According to PET-OMAD-S+D3(BJ) (machine-learned potential), Sr3Ca3As4Bi2 (space group P-62m) has an average volume per atom of 29.0 A^3/atom.
At the DFT-r2SCAN level, CrNiSi (space group Pnma) (90° spin spiral) (remark: doubtful) shows an average volume per atom of 12.4 A^3/atom.
At the HSE06+D3 level, PS3F (space group Pc) (+3.6% biaxial strain in the (100) plane) shows an average volume per atom of 25.2 A^3/atom.
According to DFT-r2SCAN, Mn2V2Se3S3 (space group Pm) has an average volume per atom of 19.3 A^3/atom.
At the DFT-PBEsol level, Na5HCl4 (space group I4/mmm) shows an average volume per atom of 20.9 A^3/atom.
At the HISS level, Cr8N (space group P42/mnm) shows an average volume per atom of 10.5 A^3/atom.
According to PET-MAD-S 1.6 (machine-learned potential), Pb3SnSe3Te (space group Amm2) (-1% biaxial strain in the (001) plane) has an average volume per atom of 30.1 A^3/atom.
According to AM05, Ga4NP2As (space group Pmm2) has an average volume per atom of 18.2 A^3/atom.
At the GFN1-xTB (tight binding) level, Cu7Ag (space group P-6m2) ((10-10)-plane biaxial strain: +0.75%) shows an average volume per atom of 14.7 A^3/atom.
At the r2SCAN+rVV10 level, UCo2Ni2In (space group Pm) shows an average volume per atom of 13.6 A^3/atom.
According to PET-OMat-S (machine-learned potential), La2Zr2O7 (space group Fd-3m) has an average volume per atom of 14.5 A^3/atom. In the lab, it shows a volume of 14.35 Å³/atom (diffraction).
According to HSE06+D3(BJ), C10H10Cl4N2Pt (space group C2/m) (pressurized to 6 GPa) has an average volume per atom of 9.5 A^3/atom. In experiments on C10H10Cl4N2Pt (C2/m) at ambient pressure, the volume is 11.74 Å³/atom (173 K, diffraction).
At the PET-OMat-S (machine-learned potential) level, V3C (space group Cmcm) shows an average volume per atom of 10.9 A^3/atom.
According to DFT-r2SCAN, In2AlN2Sb (space group P-3m1) has an average volume per atom of 15.6 A^3/atom.
At the DFT-PBEsol level, Y3Pd2Cd4 (space group C2/m) shows an average volume per atom of 22.1 A^3/atom.
According to DFT-PBEsol, Ce2HfO6 (space group P-3m1) (-1% strain applied along the [0001] axis) has an average volume per atom of 12.3 A^3/atom.